Calculated properties

formula; symmetry; case; method; remark; atomic volume [Å³ per atom]; experimental value
MnGaSn; I4/mmm; ferromagnetic configuration; r²SCAN; doubtful; 19.0; -
In5Ga3P8; C2/m; -; MACE-MPA-0 (machine-learned potential); -; 19.4; -
CaIrGaSn; Cmc21; pressure: 1 GPa; SevenNet-0 (machine-learned potential); -; 20.8; -
tetragonal TiIr; -; under uniaxial strain of -0.8% in the [001] direction; WC; -; 14.7; unstrained TiIr (P4/mmm): volume = 15.21 Å³/atom (diffraction)